wurtzite boron phosphide (space group P6_3mc) | GW (G0W0 from PBE) | theoretical band gap: 1.7 eV; vs experiment: BP (F-43m): band gap = 2.02 eV
Ti3SrBa2O9 (space group P-3m1) | DFT-PBE | theoretical band gap: 1.7 eV
Al2Li2SiGe3O12 (space group P1) | DFT-PBE | theoretical band gap: 3.6 eV
γ-germanium nitride (space group Fd-3m) | WC | theoretical band gap: 2.1 eV
VNbO5 (space group Cm) | PW91 | theoretical band gap: 1.7 eV
niobium oxide diiodide (space group C2), -1% [001] uniaxial strain | PBE0@PBE | theoretical band gap: 2.3 eV; vs experiment: NbOI2 (C2): optical gap = 1.74 eV (nanostructure, 100 nm, optical absorption)
Ga2PCl (space group P-6m2) | HSE06@PBE | theoretical band gap: 1.5 eV
ZrHfAl4C5 (space group R3m), (0001) biaxial strain, ε = -0.8% | DFT-PBE | theoretical band gap: 0.0 eV
marcasite-type ruthenium diantimonide (space group Pnnm), (001) biaxial strain, ε = -2.4% | vdW-DF-C09 | theoretical band gap: 0.0 eV; vs experiment: unstrained RuSb2 (orthorhombic marcasite-type, Pnnm): band gap = 0.29 eV (single crystal, electrical resistivity)
AgCsO (space group I4/mmm), at a pressure of 2 GPa | PBE+rVV10L | theoretical band gap: 1.3 eV
metatelluric acid (space group P2_12_12_1) | r²SCAN+rVV10 | theoretical band gap: 2.3 eV
InSc5Y2N8 (space group C222) | DFT-r2SCAN | theoretical band gap: 0.9 eV
Cd2WMoO8 (space group P2), -2.4% uniaxial strain along [001] | DFT-HSE06 | theoretical band gap: 3.9 eV
wurtzite gallium nitride (space group P6_3mc), (0001) biaxial strain, ε = +4.5% | DFT (LDA) | theoretical band gap: 1.4 eV; vs experiment: unstrained GaN (P63mc): band gap = 3.42 eV (direct)
Ca6PAsCl6 (space group P4/mmm) | HSE06@PBE | theoretical band gap: 2.9 eV
Na3SI (space group Pm-3m), optimized from Pm-3m input geometry | DFT-HSE06 | theoretical band gap: 3.5 eV
ordered Mg0.5Zn0.5O (space group I-42d) | HSE06@PBE | theoretical band gap: 3.8 eV; vs experiment: Mg0.5Zn0.5O (alloy, P63mc): band gap = 4.5 eV (film)
alpha-PbMgNa2 | DFT-HSE06 | theoretical band gap: 0.0 eV; vs experiment: band gap = 0 eV (metallic, no gap)
Bi2Na2S3Se (space group Imm2) | DFT-PBE | theoretical band gap: 0.8 eV
AgLi4Cl5 (space group R-3m), +2% [11-20] uniaxial strain | r²SCAN+D3(BJ) | theoretical band gap: 3.7 eV
MoWSe2Te2 (space group P3m1) | DFT-PBE | theoretical band gap: 0.6 eV
AlGaAs2 (space group P-4m2), on the lattice of AlGaP2 | PBE0@PBE | theoretical band gap: 2.5 eV
TiZrSr2O6 (space group Pmm2) | mBJ | theoretical band gap: 3.4 eV
Zr2PbBaO6 (space group Pmm2), (001) biaxial strain, ε = +3% | DFT-PBEsol | theoretical band gap: 3.1 eV
Nb3Ta2C2N3 (space group Amm2), (001) biaxial strain, ε = -1% | DFT-PBE | theoretical band gap: 0.0 eV
Zn4Cu4AsP3 (space group P-43m) | DFT-PBE | theoretical band gap: 0.0 eV
copper gallium diselenide (space group Pmn2_1), (100) biaxial strain, ε = -1% | DFT-PBEsol | theoretical band gap: 0.0 eV; vs experiment: unstrained CuGaSe2 (chalcopyrite, I-42d): band gap = 1.73 eV (low temperature)
ordered InP0.5Sb0.5 (space group C222), using the In2AsSb cell parameters | DFT-PBEsol | theoretical band gap: 0.0 eV
CdB2CGe (space group Pmn2_1) | DFT-PBEsol | theoretical band gap: 0.0 eV
NiPtCoFe (space group P4mm) | DFT-PBEsol | theoretical band gap: 0.0 eV
ordered AlSe0.75S0.25 (space group P3m1) | HSE06@PBE | theoretical band gap: 2.0 eV
InAuCs2I6 (space group P4/mmm) | DFT-PBEsol | theoretical band gap: 0.0 eV